Within DFT-PBEsol, tetragonal Hf1 O6 Pb2 Sn1 (I4mm) is found to have a density of 9.683 g/cm³ and a mean distance to the nearest neighbour of 2.140 Å.
Within LAK, fluorite-type CoSi$_2$ is found to have a volume of 12.7 Å³ per atom. In experiments on CoSi2 (Fm-3m), the volume is 12.87 Å³/atom (diffraction).
A two-dimensional crystal of Mo3 S5 Te1 (cell parameters taken from Hf$_3$S$_5$Te) was studied in DFT-PBE (remark: doubtful), where its work function equals 5.35 eV.
trigonal C1 Ge3 (P3m1) (at 4 GPa) was studied in DFT (LDA), where its change in volume equals -3.753 %.
Within LAK, trigonal Ge7 Sn1 (P3m1) is found to have an energy of formation of 0.05 eV per atom.
Within DFT-HSE06, Hf3S4Se2 (P-3m1) (+2% biaxial strain in the (0001) plane) is found to have a calculated smallest direct gap of 1.861 eV.
Al2BiSe4 (P4/nnc) was studied in DFT-r2SCAN, where its volume equals 27.9 Å³ per atom.
Y4MgZnSe8 (F-43m) (at 0.5 GPa) was studied in DFT-PBE, where its hole mass (harmonic mean over directions) equals 0.408 m_e.
Within CHGNet 0.3.0 (machine-learned potential), rock-salt HfN (Fm-3m) is found to have a bulk modulus of 248 GPa. Measurements on it find a bulk modulus of 306 GPa (rock salt, from single-crystal elastic constants).
Within DFT-PBE, trigonal Cd1 Mg1 Se2 (P3m1) (P3m1 ordering, 38% unlike pairs) is found to have an energy of formation of -0.93 eV per atom.
trigonal Hf1 S4 Sn1 (P-3m1) was studied in PBE+D3(BJ), where its mean electron mass equals 0.45 electron masses.
A sheet of ZrSnS4 was studied in DFT-HSE06, where its electron affinity equals 6.07 eV.
trigonal Co1 O1 S1 Zn1 (P3m1) was studied in DFT-PBEsol, where its density of states within about 0.2 eV of the Fermi level equals 0.651 states/eV per atom, its mean Fermi velocity equals 1.432 10⁵ m/s, its spin polarisation near the Fermi level equals -84.56 % and its largest spin moment on one atom equals 2.415 μB.
Within DFT-PBE, monoclinic Mo2 S8 Sn1 Ti1 (C2/m) (biaxially strained by +1.6% in the (001) plane) is found to have a volume of 21.4 Å³ per atom.
BC8 C was studied in DFT-PBE (remark: doubtful: it includes the strain energy of another functional's geometry), where its energy relative to the R-3 structure equals -122.7 meV/atom.
Within DFT-PBEsol, orthorhombic F3 Mg1 Na1 (Pnma) (biaxially strained by +2.25% in the (001) plane) (remark: without LO-TO splitting) is found to have a top optical phonon of 469 cm⁻¹.
Within DFT-HSE06, monoclinic Cd1 Mg5 O6 (Cm) is found to have a calculated band gap of 3.70 eV.
Within HSE06@PBE, orthorhombic Ba1 O3 Pd1 Sr1 (Imm2) (at 12 GPa) is found to have a calculated band gap of 2.16 eV.
rhombohedral N2 Si1 Zn1 (R3m) was studied in DFT-PBEsol, where its mean electron mass equals 0.23 electron masses.
tetragonal Ba1 Hf2 O6 Sr1 (P4/mmm) (biaxially strained by +2% in the (001) plane) was studied in HSE06@PBE, where its calculated smallest direct gap equals 5.532 eV.
Within Stillinger-Weber (force field), Hg3S2Se (P3m1) (remark: without LO-TO splitting) is found to have a top optical phonon of 343 cm⁻¹.
Within PBE+D3(BJ), monoclinic Br2 Cl2 Na1 Sb1 (Pm) (biaxially strained by +3% in the (100) plane) is found to have a lattice constant a of 6.426 Å, a lattice constant b of 4.182 Å, a lattice constant c of 7.372 Å, a density of 3.414 g/cm³, a mean distance to the nearest neighbour of 2.741 Å and a shortest distance from Cl to its first shell of neighbours of 2.645 Å.
Within DFT-PBEsol, Pd2GeSi (P21) (+2.4% biaxial strain in the (001) plane) is found to have a calculated band gap of 0.00 eV.
orthorhombic Ca1 O5 Pb1 Te1 Ti2 (Amm2) was studied in DFT-r2SCAN (remark: doubtful: the gap is so narrow that the bands may be inverted), where its mean electron mass equals 0.47 electron masses.
GeSi2O6 (C222) was studied in DFT-PBEsol, where its lattice constant a equals 5.143 Å, its lattice constant b equals 9.044 Å, its lattice constant c equals 5.667 Å, its density equals 2.833 g/cm³ and its mean distance to the nearest neighbour equals 1.630 Å.
monoclinic Ni1 Pt2 Si4 Ti1 (Pm) was studied in PET-OMat-S (machine-learned potential), where its lowest optical phonon at the zone centre (negative if imaginary) equals 83.11 cm⁻¹.
trigonal Mg1 N2 Sn1 (P3m1) (at 16 GPa) was studied in RPBE, where its volume equals 13.4 Å³ per atom.
Within DFT-PBEsol, trigonal S1 Se1 Sn3 Te1 (P3m1) is found to have a lowest optical phonon at the zone centre (negative if imaginary) of 25.05 cm⁻¹.
Within DFT-PBEsol, orthorhombic Al3 Ga1 Sb4 (Amm2) is found to have a transverse speed of sound in a polycrystal of 2.544 km/s and an elastic Debye temperature of 273.7 K.
Within revPBE+D3(BJ), GeBiSbSe4 (R3m) is found to have a density of states within about 0.2 eV of the Fermi level of 0.392 states/eV per atom.
Within r²SCAN+rVV10, Sn3PtSe8 (P-3m1) (+1.6% biaxial strain in the (0001) plane) is found to have a strain normal to the (0001) plane of -2.040 %.
Within DFT (LDA), monoclinic As2 Ga8 P3 Sb3 (Pm) is found to have a volume of 23.4 Å³ per atom.